DFT results

VWN2 in Pmm2 was studied in PBEsol, where its lowest zone-center optical phonon frequency (negative if imaginary) equals 218.1 cm⁻¹. Measurements on Cu3Sn (Cmcm) find a volume of 14.29 Å³/atom (293 K, diffraction). Cu3Sn in P-6m2 was studied in LDA, where its V/N equals 14.5 Å³/atom. Within LDA, Sn2TiNbO6 in P4/mmm is found to have a net magnetic moment μ of 0.00 μB/atom. Within PBE, ordered Hf0.5Zr0.5N in C2/m (uniaxial [001] strain of +3%) is found to have a V/N of 12.2 Å³/atom. Zr6CN3 in R3 ((0001)-plane biaxial strain: -4.5%) was studied in PBEsol, where its density of states within about 0.2 eV of the Fermi energy equals 0.631 states/eV per atom. Within PBE, ordered Mg0.5Cd0.5Te in I-42d is found to have an energy difference ΔE with respect to the Cm phase of -2.52 meV per atom. In the lab, CdTe (F-43m) shows a hole mass of 0.66 m_e (zincblende). Within PBE, zinc-blende cadmium telluride is found to have a harmonic average of the effective mass of holes over crystal directions of 0.158 m_e. Within PBEsol, ordered Ga0.75Al0.25P0.5As0.5 in P-4m2 is found to have an arithmetic mean of the Voigt and Reuss shear moduli of 46.20 GPa, a polycrystalline Young's modulus (Hill) of 115.5 GPa, a stiffness matrix element C11 of 148.1 GPa, a stiffness matrix element C12 of 28.72 GPa and a stiffness matrix element C13 of 55.72 GPa. Within PBE, ordered Mo0.5W0.5O3 in P4mm (uniaxial [110] strain of -1.2%) (remark: doubtful: the cells may differ in a second way, such as a distortion that only some of them made, so their differences needn't come from the stated change) is found to have a harmonic average of the effective mass of holes over crystal directions of 2.398 m_e. Within PBE, CdZnO2 in R-3m is found to have a formation energy per atom of -1.12 eV per atom. ordered Sn0.5Ge0.5Se in Pmn2_1 ((010)-plane biaxial strain: -0.75%) was studied in rev-vdW-DF2, where its theoretical smallest valence-to-conduction band gap at the same k-point equals 0.755 eV. Within GW (G0W0 from PBEsol), ordered Sc0.5In0.25Al0.25N in I-4m2 is found to have a theoretical smallest valence-to-conduction band gap at the same k-point of 2.804 eV.